When tetragonal ordered LaP0.5As0.5 [P4/mmm, tetragonal] is calculated with DFT-PBEsol, the density is 5.770 g/cm³ and the mean distance to the nearest neighbour is 3.022 Å.

As measured, FeCo2Ga (Fm-3m) has a volume of 11.80 Å³/atom (diffraction). When cubic FeCo2Ga [Fm-3m, cubic] is calculated with PET-OMat-S (machine-learned potential), the volume is 11.7 Å³/atom.

When tetragonal NbNi2Fe [P4/mmm, tetragonal] is calculated with DFT-PBEsol (remark: doubtful: the cell is unstable against strain in DFT), the elastic constant C11 is 210.4 GPa, the elastic constant C12 is 256.0 GPa, the elastic constant C13 is 139.4 GPa, the elastic constant C33 is 366.7 GPa and the elastic constant C44 is 71.75 GPa.

When orthorhombic SrO2 [Pnma, orthorhombic] (-0.8% biaxial strain in the (001) plane) is calculated with TPSSh, the calculated smallest direct gap is 4.417 eV and the median energy of the optical transitions is 11.26 eV.

We ran DFT-PBEsol on rhombohedral ordered In0.6Al0.4As [R3m, rhombohedral] (on the lattice of In3Al2Sb5) and found that its reflectance at 589 nm is 41.23 %, its refractive index at 589 nm is 3.289, its extinction coefficient at 589 nm is 1.997, its refractive index at 193 nm is 0.826 and its extinction coefficient at 193 nm is 1.978.

When La4RhCu3 [Pmm2] is calculated with HSEsol, the calculated band gap is 0.00 eV.

When monoclinic PbGeGa2F10 [C2, monoclinic] is calculated with DFT-HSE06, the calculated smallest direct gap is 5.394 eV.

When tetragonal ordered Cs0.25Rb0.25K0.5CaSb [I4mm, tetragonal] is calculated with SCAN0, the calculated smallest direct gap is 3.077 eV.